1. Cs2Zn3Zr2S8 (space group P-1): DD-PBE0 computed lowest direct bandgap 3.300 eV
2. MgCu2SiSSe3 (space group Cm): r2SCAN meta-GGA computed lowest direct bandgap 1.462 eV
3. Ti3Sn2S5Se5 (space group P3m1), at 6 GPa: HSE12 (remark: doubtful) computed lowest direct bandgap 0.590 eV
4. cinnabar-phase cadmium telluride, ε_[1-100] = +0.5%, uniaxial: HSE06 hybrid DFT computed lowest direct bandgap 0.918 eV, strain energy per atom 0.107 meV/atom, uniaxial stress σ (positive in tension) 0.224 GPa [measured: unstrained CdTe (zinc blende, F-43m): band gap 1.5 eV]
5. B4PAsSb2 (space group Amm2), (010) biaxial strain, ε = -0.75%: r2SCAN meta-GGA computed lowest direct bandgap 0.773 eV
6. Cu2CdGeSeTe3 (space group Cm), (001) biaxial strain, ε = -0.75%: r2SCAN meta-GGA (remark: doubtful: the gap is so narrow that the bands may be crossed or inverted) computed lowest direct bandgap 0.153 eV
7. NaCuInGaTe4 (space group I-4), cell parameters taken from AgCuInGaTe4: DFT (PBEsol) computed lowest direct bandgap 0.641 eV
8. CaAsPN4 (space group Cc): r2SCAN50+SOC computed lowest direct bandgap 7.910 eV
9. AuCNS (space group R3m): DD-RSH-CAM computed lowest direct bandgap 3.245 eV
10. Hg2Zn4TeSSe4 (space group C2), +1.2% shear strain between [100] and [010]: HSE06 hybrid DFT computed lowest direct bandgap 1.273 eV, strain energy per atom 0.375 meV/atom, shear stress σs 0.393 GPa
11. Sc2InN3 (space group Immm), ε_[100] = +1%, uniaxial: r2SCANh computed lowest direct bandgap 2.783 eV
12. MgZn7S6Se2 (space group P3m1): DD-RSH-CAM computed lowest direct bandgap 3.452 eV
13. BaSbO3 (space group R-3), cell parameters taken from BaBiO3: GW (G₀W₀@r2SCAN) computed lowest direct bandgap 2.873 eV [measured: unstrained BaSbO3 (breathing-distorted cubic perovskite, Fm-3m): smallest direct gap 2.54 eV (powder, 300 K, diffuse reflectance spectroscopy)]
14. zinc-blende beryllium oxide, ε_biax = +3% in the (001) plane, all other strains zero: HSE06 hybrid DFT computed lowest direct bandgap 8.743 eV [measured: unstrained BeO (P63mc): band gap 10.6 eV]
15. BeZn3Te4 (space group R3m): r2SCAN+rVV10 computed lowest direct bandgap 2.180 eV
16. Ba2In2O5 (space group Ima2), +2% biaxial strain in the (001) plane, other dimensions held: r2SCAN meta-GGA computed lowest direct bandgap 1.290 eV [measured: Ba2In2O5 (Ima2): optical gap 2.94 eV (at an unstated temperature, by diffuse reflectance spectroscopy, on a polycrystal)]